Calculations on Nb2W3Mo2 (space group R-3m) with r2SCAN yield an electrical resistivity at 300 K of 5.5 μΩ cm. With r2SCAN, we obtain for Zr4C2SbSe (space group P-6m2) an electrical resistivity at 300 K of 36.0 μΩ cm. With PBEsol + spin-orbit coupling, we obtain for Zr4InSnC2 (space group P-6m2) an electrical resistivity at 300 K of 20.0 μΩ cm. With PBEsol + spin-orbit coupling, we obtain for LuIr2 (space group Fd-3m) an electrical resistivity at 300 K of 130.0 μΩ cm. Calculations on Heusler ScNi2Sn (space group Fm-3m) with PBEsol + spin-orbit coupling yield an electrical resistivity at 300 K of 41.0 μΩ cm. Calculations on hcp Re (space group P63/mmc) with PBEsol + spin-orbit coupling yield an electrical resistivity at 300 K of 14.0 μΩ cm. When it is measured, the resistivity is 19.3 μΩ cm (hcp, 293 K). Calculations on Hf2Nb2Zn (space group I4/mmm) with r2SCAN yield an electrical resistivity at 300 K of 36.0 μΩ cm. With PBEsol + spin-orbit coupling, we obtain for YAu2Si2 (space group I4/mmm) an electrical resistivity at 300 K of 19.0 μΩ cm. Calculations on Ba2ZnIn3 (space group Cm) with r2SCAN yield an electrical resistivity at 300 K of 62.0 μΩ cm. With PBEsol, we obtain for Ni7Pt (space group Fm-3m) an electrical resistivity at 300 K of 3.3 μΩ cm. With r2SCAN, we obtain for BaZn5 (space group Cmcm) an electrical resistivity at 300 K of 33.0 μΩ cm. With r2SCAN, we obtain for NdRh2P2 (space group P4/nmm) an electrical resistivity at 300 K of 49.0 μΩ cm. Calculations on ThCr2Si2 (space group I4/mmm) with PBEsol yield an electrical resistivity at 300 K of 97.0 μΩ cm. With r2SCAN, we obtain for Pd2B (space group Pnnm) an electrical resistivity at 300 K of 11.0 μΩ cm. With r2SCAN, we obtain for SrIrGa6 (space group P4/mmm) an electrical resistivity at 300 K of 23.0 μΩ cm. Calculations on Li2IrSi3 (space group P63/mmc) with PBEsol + spin-orbit coupling yield an electrical resistivity at 300 K of 35.0 μΩ cm. Calculations on L10 CoPt (space group P4/mmm) with PBEsol yield an electrical resistivity at 300 K of 3.9 μΩ cm. When CoPt (ordered face-centred tetragonal, P4/mmm) is measured, the resistivity is 27 μΩ cm (slowly cooled, 23 wt% Co, approximate value). Calculations on Cu3Sn (space group P63/mmc) with r2SCAN yield an electrical resistivity at 300 K of 7.1 μΩ cm. As measured, Cu3Sn (phase not stated) has a resistivity of 8.9 μΩ cm. Calculations on Zr3Rh4 (space group R-3) with r2SCAN yield an electrical resistivity at 300 K of 140.0 μΩ cm. Calculations on Nb3SiC (space group Cmcm) with r2SCAN yield an electrical resistivity at 300 K of 40.0 μΩ cm. With PBEsol + spin-orbit coupling, we obtain for ScZrBi (space group P4/nmm) an electrical resistivity at 300 K of 51.0 μΩ cm. With r2SCAN, we obtain for LaRhSi (space group P213) an electrical resistivity at 300 K of 73.0 μΩ cm. Calculations on B2 TiBe with r2SCAN yield an electrical resistivity at 300 K of 22.0 μΩ cm. With r2SCAN, we obtain for Li2CdSn (space group Fm-3m) an electrical resistivity at 300 K of 26.0 μΩ cm. Calculations on CaIr2Si2 (space group I4/mmm) with r2SCAN yield an electrical resistivity at 300 K of 11.0 μΩ cm. With r2SCAN, we obtain for rock-salt YBi an electrical resistivity at 300 K of 27.0 μΩ cm. Measurements on it find a resistivity of 20 μΩ cm (single crystal, 300 K, four-probe). Calculations on FeB-type ThSi with r2SCAN yield an electrical resistivity at 300 K of 61.0 μΩ cm. With r2SCAN, we obtain for ZrMoN (space group P4/nmm) an electrical resistivity at 300 K of 19.0 μΩ cm. Calculations on anti-CdI2-type Ti2O with r2SCAN yield an electrical resistivity at 300 K of 19.0 μΩ cm. With PBEsol + spin-orbit coupling, we obtain for Rh3Tl2S2 (space group R-3m) an electrical resistivity at 300 K of 100.0 μΩ cm. Calculations on BaAl4 (space group I4/mmm) with r2SCAN yield an electrical resistivity at 300 K of 24.0 μΩ cm. With r2SCAN, we obtain for Sr3Mg6In5 (space group Immm) an electrical resistivity at 300 K of 50.0 μΩ cm.